When Rh4CuAl5 [P4/mmm] is calculated with BLYP, the energy of formation is -0.90 eV/atom.
We ran PET-MAD-S 1.6 (machine-learned potential) on tetragonal TaNbW₆ intermetallic [No. 123] and found that its energy of formation is -0.05 eV/atom.
We ran LDA on monoclinic Ga₂AlB₂As₅ [No. 8] (Cm order with 50% unlike pairs) (remark: doubtful: it includes the strain energy of another functional's geometry) and found that its energy of formation is -0.09 eV/atom.
We ran LDA on tetragonal lanthanum antimonide [No. 123] and found that its energy of formation is -1.02 eV/atom. As measured, LaSb (Fm-3m) has a formation enthalpy of -261.1 kJ/mol (300 K, direct-reaction isoperibol calorimetry).
When InN [P63/mmc] is calculated with PBEsol+D3(BJ) (remark: doubtful: it includes the strain energy of another functional's geometry), the energy of formation is 0.20 eV/atom. As measured, InN (P63mc) has a formation enthalpy of -0.0911 eV/atom (298 K).
We ran r²SCAN on tetragonal zinc indium selenide [No. 111] and found that its energy of formation is -0.76 eV/atom.
We ran WC on trigonal SrHfP₂O₈ [No. 164] (remark: doubtful: it includes the strain energy of another functional's geometry) and found that its energy of formation is -2.83 eV/atom.
We ran PBEsol on tetragonal CsCuC₂ (cesium copper carbide) [No. 131] and found that its energy of formation is 0.36 eV/atom.
When CuNi3S4 [P-43m] is calculated with PET-OMat-S (machine-learned potential), the energy of formation is -0.22 eV/atom.
We ran SevenNet-l3i5 (machine-learned potential) on Pt2PdNi3 [P3m1] and found that its energy of formation is 0.10 eV/atom.
When orthorhombic LaPdSn₂ intermetallic [No. 63] is calculated with r²SCAN, the energy of formation is -0.85 eV/atom.
We ran r²SCAN on Cu2HfTe3 [Imm2] and found that its energy of formation is -0.34 eV/atom.
When Ag2HgSiS4 [Pmn21] is calculated with PBEsol, the energy of formation is -0.37 eV/atom.
When hexagonal Hf₆CrSn₂ intermetallic [No. 189] is calculated with r²SCAN+rVV10, the energy of formation is -0.24 eV/atom.
We ran PET-OMAD-S (machine-learned potential) on RbKC2 [P-1] and found that its energy of formation is 0.36 eV/atom.
When orthorhombic Cu₃Pt₃NiSn intermetallic [No. 38] is calculated with r²SCAN, the energy of formation is -0.19 eV/atom.
We ran SevenNet-0 (machine-learned potential) on hexagonal Ta₄Al₂₃ intermetallic [No. 194] and found that its energy of formation is -0.17 eV/atom.
When orthorhombic Ag₂GaSbSe₄ [No. 67] is calculated with PET-MAD-S 1.6 (machine-learned potential), the energy of formation is -0.25 eV/atom.
We ran PET-OMat-S (machine-learned potential) on tetragonal NbAg₃Zn₂ intermetallic [No. 123] and found that its energy of formation is 0.05 eV/atom.
When double perovskite LiLa₂TaO₆ is calculated with r²SCAN+D3(BJ)-ATM, the energy of formation is -3.43 eV/atom.
When monoclinic In₂HgTe₂ (indium mercury telluride) [No. 11] is calculated with PBEsol, the energy of formation is -0.18 eV/atom.
When monoclinic Be₂Zn₂TeS₃ [No. 8] is calculated with r²SCAN, the energy of formation is -0.81 eV/atom.
When monoclinic Al₈N₂AsP₃Sb₂ [No. 5] is calculated with LDA (remark: doubtful: it includes the strain energy of another functional's geometry), the energy of formation is -0.60 eV/atom.
When cubic MoCr₄Al intermetallic [No. 216] is calculated with r²SCAN, the energy of formation is 0.12 eV/atom.